Calculated properties

At the GGA-PBEsol level, MoTi4GeSi2 (Imm2) shows a V/N of 14.7 A^3/atom. According to MS-B86bl, In3Y4Fe2 (P2/m) has a V/N of 23.7 A^3/atom. According to r2SCAN meta-GGA, Au2InSb2 (P63/mmc) has a V/N of 24.5 A^3/atom. According to r2SCAN meta-GGA, Pd2Ir3Ni2 (R3m) has a V/N of 13.4 A^3/atom. At the r2SCAN meta-GGA level, SnAgNi2 (Ama2) shows a V/N of 14.5 A^3/atom. According to PET-MAD-S 1.6 (machine-learned potential), Zn2Pb3STe4 (R3m) (pressure: 6 GPa) has a V/N of 25.6 A^3/atom. According to r2SCAN+rVV10, GaIn3Sr2O8 (R-3m) has a V/N of 14.3 A^3/atom. According to GGA-PBEsol, TlBaO6I (P312) has a V/N of 16.6 A^3/atom. At the HSE06 hybrid DFT level, In2Li2YCa (P-3m1) shows a V/N of 25.5 A^3/atom. At the HSE06 hybrid DFT level, Ti2YGe4 (Immm) shows a V/N of 18.4 A^3/atom. According to r2SCAN+rVV10, WLi2S4 (I-42m) has a V/N of 24.1 A^3/atom. At the GGA-PBEsol level, InPd5Zr4 (P4/mmm) shows a V/N of 18.0 A^3/atom. At the BEEF-vdW level, Ga3ZnCo4 (P4/mmm) shows a V/N of 12.0 A^3/atom. At the r2SCAN meta-GGA level, Li7Mg5Ni4Ag2 (Cm) (+0.5% biaxial strain in the (001) plane) shows a V/N of 15.2 A^3/atom. At the GGA-PBEsol level, GaSc3Y4O12 (P-1) shows a V/N of 11.8 A^3/atom. According to r2SCAN meta-GGA, NbTaC2 (P-3m1) (pressure: 4 GPa) has a V/N of 12.9 A^3/atom. At the HSE06 hybrid DFT level, Al2Sr6O (Fm-3m) shows a V/N of 33.3 A^3/atom. According to HSE06 hybrid DFT, RuV5Ge2 (P-4m2) (uniaxially strained by -1.6% along [100]) has a V/N of 12.9 A^3/atom. According to r2SCAN meta-GGA, RuLa3Mg (Pm-3m) has a V/N of 33.8 A^3/atom. According to GGA-PBEsol, GaMgF5 (C2/c) (biaxially strained by -2.4% in the (100) plane) has a V/N of 11.4 A^3/atom. At the r2SCAN meta-GGA level, Zn3Mg3S4Se2 (P3m1) (uniaxially strained by -2% along [1-100]) shows a V/N of 22.0 A^3/atom. Experimentally, unstrained CdUO4 (Cmmm) has a volume of 14.09 Å³/atom (diffraction). According to MACE-MPA-0+D3(BJ) (machine-learned potential), rhombohedral CdUO4 (biaxially strained by +1.5% in the (0001) plane) has a V/N of 12.9 A^3/atom. In the lab, unstrained InSc3N (Pm-3m) shows a volume of 17.60 Å³/atom (diffraction). At the r2SCAN meta-GGA level, antiperovskite InSc3N (biaxially strained by +2.4% in the (111) plane) shows a V/N of 18.5 A^3/atom. At the TM level, NiV (P4/mmm) (uniaxially strained by -1% along [001]) shows a V/N of 11.6 A^3/atom.